Computed values

According to r2SCAN, Ba2Fe3O5 [Immm] has a formation energy of -1.95 eV per atom.

At the MS2 level, RuCuAl$_{4}$ intermetallic [P4/mmm] (+1.5% (001) biaxial strain) shows a near-Fermi-level density of states (DOS, window half-width ≈ 0.2 eV) of 0.439 states/eV per atom.

At the GAM level, AsGa$_{4}$N$_{2}$P [P3m1] (P3m1 ordering, 10% unlike pairs) (remark: doubtful: it includes the strain energy of another functional's geometry) shows an E$_{rel}$ (reference: P3m1 ordering, 40% unlike pairs) of -17.63 meV per atom.

At the HSE06 level, Ge$_{3}$Pt$_{7}$Si [P$\bar{6}$m2] shows a near-Fermi-level density of states (DOS, window half-width ≈ 0.4 eV) of 0.240 states/eV per atom.

At the PBEsol level, Sc$_{2}$In$_{3}$YP$_{6}$ (scandium indium yttrium phosphide) [P3m1] shows an atomic volume of 20.0 A^3/atom.

According to OFR2, CsCl-type InRh (-0.5% (110) biaxial strain) has an atomic volume of 16.2 A^3/atom. When unstrained InRh (Pm-3m) is measured, the volume is 16.32 Å³/atom (diffraction).

According to rVV10, MgCd$_{2}$Cl$_{6}$ (magnesium cadmium chloride) [C2/m] (remark: without LO-TO splitting) has a highest-frequency Γ mode without LO–TO splitting of 285 cm^-1.

According to r2SCAN, Ti$_{5}$W$_{4}$Ir intermetallic [P4/mmm] has a formation energy of -0.15 eV per atom.

At the LDA level, cobalt(II) selenide [Fm$\bar{3}$m] shows a near-Fermi-level density of states (DOS, window half-width ≈ 0.4 eV) of 1.433 states/eV per atom and a largest normal-mode wavenumber at the simulation cell's Brillouin-zone center of 201.6 cm^-1.

According to r2SCAN, CaZnO2 [P21/m] (at 2 GPa) (remark: doubtful: a label or description may not fit the structure that was computed) has a cell parameter a of 3.357 angstrom, a unit cell dimension b of 4.656 angstrom and a c-axis length of 6.606 angstrom.

According to r2SCAN, Mg$_{3}$STe$_{6}$Zn$_{4}$ [R3m] has a formation energy of -0.82 eV per atom.

According to PET-MAD-S 1.6 (machine-learned potential), OsSn$_{2}$ intermetallic [I4/mcm] (uniaxially strained by -3% along [100]) has an energy relative to the unstrained structure of 9.576 meV per atom and a uniaxial tensile stress (negative in compression) of -5.284 GPa.

According to PBEsol, AgAu$_{8}$In$_{3}$ intermetallic [R3m] has an atomic volume of 19.4 A^3/atom.

According to HSE06, Ga4AlB3As8 [Pmm2] has a calculated band gap E$_{g}$ of 1.03 eV.

At the HLE16 level, O$_{7}$PbSi$_{2}$Zr [C2] (remark: doubtful) shows a conduction-band effective mass of 6.31 m_0.

According to r2SCAN, Rb$_{2}$Ag$_{2}$ZrSe$_{4}$ (rubidium silver zirconium selenide) [C222] (at a pressure of 1 GPa) has an atomic volume of 29.3 A^3/atom.